{"formula": "Ca4Hf3O10", "sg": "I4/mmm, tetragonal", "xc": "PBEsol", "orientationally averaged effective hole mass (harmonic average) [mₑ]": 1.349}
{"formula": "lanthanum yttrium oxide (LaYO3)", "sg": "Imma, orthorhombic", "case": "-2% biaxial strain in the (100) plane", "xc": "HLE16", "orientationally averaged effective hole mass (harmonic average) [mₑ]": 1.614}
{"formula": "ScCu5Sb", "sg": "P4/mmm", "xc": "HSE06", "V/N [Å³ per atom]": 16}
{"formula": "InGaSe2Te", "sg": "Cm, monoclinic", "xc": "LDA", "remark": "doubtful: it includes the strain energy of another functional's geometry", "enthalpy of formation [eV/atom]": -0.4}
{"formula": "Co3PtNi2", "sg": "P3m1", "xc": "PBEsol", "density of states N(E) averaged over approximately E_F ± 0.2 eV [states/eV per atom]": 1.157, "spin polarization near the Fermi level [%]": -71.05, "max. atomic spin moment m_s [μB]": 1.745, "μ_orb of the most magnetic element [μB]": 0.081}
{"formula": "L12 TiNi3", "sg": "Pm-3m, cubic", "experiment": "TiNi3 (P63/mmc): volume = 11.67 Å³/atom (diffraction)", "xc": "r2SCAN", "V/N [Å³ per atom]": 11}
{"formula": "CeRu2As2", "sg": "I4/mmm, tetragonal", "case": "+2% biaxial strain in the (001) plane", "xc": "PBEsol", "remark": "doubtful", "density of states N(E) averaged over approximately E_F ± 0.2 eV [states/eV per atom]": 2.021}
{"formula": "TiSiC2", "sg": "P63mc, hexagonal", "case": "on the lattice of HfSiC2", "xc": "PBEsol", "electron effective mass m* [mₑ]": 0.79}
{"formula": "K2LiCrH6", "sg": "P-3m1, trigonal", "xc": "MACE-MPA-0 (machine-learned potential)", "V/N [Å³ per atom]": 14}
{"formula": "CePtSi", "sg": "I41md", "case": "at 1.5 GPa", "xc": "HSE06", "V/N [Å³ per atom]": 20}
{"formula": "Cs3Tl2GaO6", "sg": "C2/m, monoclinic", "case": "+1.5% biaxial strain in the (010) plane", "xc": "revPBE0", "calculated bandgap energy [eV]": 3.1}
{"formula": "BaLiSeF", "sg": "P4/nmm, tetragonal", "xc": "HSE06", "remark": "doubtful: it includes the strain energy of another functional's geometry", "enthalpy of formation [eV/atom]": -2.6}